First-principles data

hexagonal tungsten disilicide, (10$\bar{1}$0) in-plane biaxial strain of +1.5%
functional: r2SCAN
c: 6.711 Å
mass density: 9.724 g/cm³
average nearest-neighbour interatomic distance: 2.590 Å
distance from tungsten to the closest atom in its first coordination shell: 2.600 Å
distance from tungsten to the furthest atom in its first coordination sphere: 2.695 Å
lattice strain Δd/d$_{0}$ of the (10$\bar{1}$0) planes: -0.693 %
experiment: unstrained WSi2 (CrSi2 type (C40), P6222): density = 10.12 g/cm³ (X-ray density); unstrained WSi2 (hexagonal, P6222): a = 4.614, c = 6.414 Å

NaFeN in P6$_{3}$mc, No. 186, (10$\bar{1}$0) in-plane biaxial strain of -1%
functional: PBE
c: 9.773 Å
mass density: 4.040 g/cm³
average nearest-neighbour interatomic distance: 2.056 Å
distance from iron to the closest atom in its first coordination shell: 1.793 Å
distance from iron to the furthest atom in its first coordination sphere: 1.798 Å
lattice strain Δd/d$_{0}$ of the (10$\bar{1}$0) planes: 0.619 %

PbSnCTe in R3m
functional: rVV10
remark: doubtful
c: 25.49 Å

LiCo$_{3}$Fe$_{3}$Ge$_{4}$ in R3m, No. 160, (11$\bar{2}$0) in-plane biaxial strain of +1%
functional: PBE
c: 19.31 Å
mass density: 7.587 g/cm³
average nearest-neighbour interatomic distance: 2.429 Å
distance from germanium to the closest atom in its first coordination shell: 2.399 Å
distance from germanium to the furthest atom in its first coordination sphere: 2.582 Å
lattice strain Δd/d$_{0}$ of the (11$\bar{2}$0) planes: -0.665 %

Ca$_{3}$BN$_{3}$ in P4/mmm, No. 123, +0.75% strain applied along the [100] axis
functional: PBEsol
c: 8.055 Å
mass density: 2.853 g/cm³
average nearest-neighbour interatomic distance: 1.895 Å
distance from nitrogen to the closest atom in its first coordination shell: 1.353 Å
distance from nitrogen to the furthest atom in its first coordination sphere: 2.501 Å
mean ε$_{trans}$: -0.164 %
experiment: unstrained Ca3BN3 (P4/mmm): a = 3.549, c = 8.214 Å (diffraction)

nordenskiöldine (CaB$_{2}$SnO$_{6}$), (10$\bar{1}$0) in-plane biaxial strain of -1.5%
functional: PBE
c: 16.10 Å
mass density: 4.101 g/cm³
average nearest-neighbour interatomic distance: 1.551 Å
distance from tin to the closest atom in its first coordination shell: 2.074 Å
distance from tin to the furthest atom in its first coordination sphere: 2.093 Å
lattice strain Δd/d$_{0}$ of the (10$\bar{1}$0) planes: 1.013 %
experiment: unstrained CaB2SnO6 (nordenskioldine, dolomite type, R-3): a = 4.857, c = 16.066 Å, density = 4.22 g/cm³ (calculated from cell, X-ray)

Na2F3 in R-3c
functional: PBEsol
remark: doubtful
c: 13.79 Å

tetragonal BTO, (100) in-plane biaxial strain of +0.5%
functional: r2SCAN
c: 4.134 Å
mass density: 5.927 g/cm³
average nearest-neighbour interatomic distance: 2.084 Å
distance from oxygen to the closest atom in its first coordination shell: 1.816 Å
distance from oxygen to the furthest atom in its first coordination sphere: 2.003 Å
lattice strain Δd/d$_{0}$ of the (100) planes: -0.359 %
experiment: unstrained BaTiO3 (ferroelectric tetragonal perovskite, P4mm): a = 3.992, c = 4.036 Å (300 K); unstrained BaTiO3 (perovskite, P4mm): density = 6.02 g/cm³

InGaAlP3 in P3m1, +2% biaxial strain in the (10-10) plane
functional: PBEsol
c: 19.80 Å
mass density: 3.747 g/cm³
average nearest-neighbour interatomic distance: 2.408 Å
distance from indium to the closest atom in its first coordination shell: 2.496 Å
distance from indium to the furthest atom in its first coordination sphere: 2.580 Å
lattice strain Δd/d$_{0}$ of the (10$\bar{1}$0) planes: -1.334 %

Ba$_{3}$Sn$_{2}$TiO$_{9}$ in P4/mmm, No. 123, (100) in-plane biaxial strain of +0.8%
functional: r2SCAN
c: 12.35 Å
mass density: 6.727 g/cm³
average nearest-neighbour interatomic distance: 2.196 Å
distance from tin to the closest atom in its first coordination shell: 2.037 Å
distance from tin to the furthest atom in its first coordination sphere: 2.112 Å
lattice strain Δd/d$_{0}$ of the (100) planes: -0.512 %

PtNi$_{3}$AuZn$_{3}$ in P$\bar{4}$m2, No. 115, (100) in-plane biaxial strain of -0.8%
functional: PBE
c: 7.491 Å
mass density: 11.91 g/cm³
average nearest-neighbour interatomic distance: 2.636 Å
distance from platinum to the closest atom in its first coordination shell: 2.653 Å
distance from platinum to the furthest atom in its first coordination sphere: 2.693 Å
lattice strain Δd/d$_{0}$ of the (100) planes: 1.041 %

BIBO (BiBO)
functional: PBEsol
c: 6.565 Å
mass density: 4.834 g/cm³
average nearest-neighbour interatomic distance: 1.452 Å
β angle of the conventional unit cell: 105.2 deg
experiment: a = 7.116, b = 4.993, c = 6.508 Å (monoclinic, crystal structure from earlier work, on the paper's own axes), density = 5.01 g/cm³

Pb2MgH6 in I4/mmm
functional: PBEsol
remark: doubtful
c: 12.44 Å
Mg-site bond length averaged over the 2 nearest neighbours: 1.884 Å

CdHgS$_{2}$ in R3m, No. 160, +1% strain applied along the [11$\bar{2}$0] axis
functional: PBE
c: 20.56 Å
mass density: 5.903 g/cm³
average nearest-neighbour interatomic distance: 2.577 Å
distance from cadmium to the closest atom in its first coordination shell: 2.571 Å
distance from cadmium to the furthest atom in its first coordination sphere: 2.575 Å
mean ε$_{trans}$: -0.353 %

Pd$_{8}$PI in P$\bar{4}$, No. 81, -2% strain applied along the [110] axis
functional: PBE
c: 5.972 Å
mass density: 10.16 g/cm³
average nearest-neighbour interatomic distance: 2.402 Å
distance from palladium to the closest atom in its first coordination shell: 2.332 Å
distance from palladium to the furthest atom in its first coordination sphere: 2.427 Å
mean ε$_{trans}$: 0.819 %

AlBN$_{2}$ in P$\bar{4}$m2, No. 115, (100) in-plane biaxial strain of -2%
functional: PBE
c: 4.058 Å
mass density: 3.443 g/cm³
average nearest-neighbour interatomic distance: 1.679 Å
distance from nitrogen to the closest atom in its first coordination shell: 1.621 Å
distance from nitrogen to the furthest atom in its first coordination sphere: 1.836 Å
lattice strain Δd/d$_{0}$ of the (100) planes: 0.842 %

Ca$_{2}$TiSnO$_{6}$ in P4mm, No. 99
functional: PBEsol
remark: doubtful
c: 8.212 Å

Mg$_{2}$SnSiN$_{4}$ in I$\bar{4}$, No. 82, +1.5% strain applied along the [100] axis
functional: LDA
c: 8.673 Å
mass density: 4.354 g/cm³
average nearest-neighbour interatomic distance: 1.875 Å
distance from magnesium to the closest atom in its first coordination shell: 2.058 Å
distance from magnesium to the furthest atom in its first coordination sphere: 2.104 Å
mean ε$_{trans}$: -0.535 %

GaAl$_{3}$N$_{4}$ in R$\bar{3}$m, No. 166, (11$\bar{2}$0) in-plane biaxial strain of +1.5%
functional: PBE
c: 29.01 Å
mass density: 4.777 g/cm³
average nearest-neighbour interatomic distance: 2.062 Å
distance from aluminum to the closest atom in its first coordination shell: 2.049 Å
distance from aluminum to the furthest atom in its first coordination sphere: 2.086 Å
lattice strain Δd/d$_{0}$ of the (11$\bar{2}$0) planes: -0.426 %

SnGeTe$_{2}$ in R$\bar{3}$m, No. 166, +1% strain applied along the [11$\bar{2}$0] axis
functional: PBEsol
c: 21.11 Å
mass density: 6.510 g/cm³
average nearest-neighbour interatomic distance: 3.013 Å
distance from tin to the closest atom in its first coordination shell: 3.127 Å
distance from tin to the furthest atom in its first coordination sphere: 3.133 Å
mean ε$_{trans}$: -0.265 %

BN (boron nitride) in P$\bar{6}$m2, No. 187, (0001) in-plane biaxial strain of -0.8%
functional: rev-vdW-DF2
remark: doubtful
c: 6.474 Å
experiment: unstrained BN (α-BN, graphite type, P-6m2): a = 2.504, c = 6.674 Å

Nb$_{2}$CN in R$\bar{3}$m, No. 166, (10$\bar{1}$0) in-plane biaxial strain of +2%
functional: PBEsol
c: 15.64 Å
mass density: 7.913 g/cm³
average nearest-neighbour interatomic distance: 2.188 Å
distance from carbon to the closest atom in its first coordination shell: 2.161 Å
distance from carbon to the furthest atom in its first coordination sphere: 2.183 Å
lattice strain Δd/d$_{0}$ of the (10$\bar{1}$0) planes: -1.347 %

LaYO$_{3}$ (lanthanum yttrium oxide) in P3m1, No. 156, (10$\bar{1}$0) in-plane biaxial strain of +0.75%
functional: PBE
c: 6.093 Å
mass density: 5.987 g/cm³
average nearest-neighbour interatomic distance: 2.331 Å
distance from lanthanum to the closest atom in its first coordination shell: 2.347 Å
distance from lanthanum to the furthest atom in its first coordination sphere: 2.634 Å
lattice strain Δd/d$_{0}$ of the (10$\bar{1}$0) planes: -0.979 %

CdSnF6 in R-3
functional: PBE
c: 14.76 Å
mass density: 4.226 g/cm³
average nearest-neighbour interatomic distance: 2.032 Å
distance from cadmium to the closest atom in its first coordination shell: 2.256 Å
distance from cadmium to the furthest atom in its first coordination sphere: 2.256 Å
experiment: a = 5.37, c = 14.47 Å (diffraction)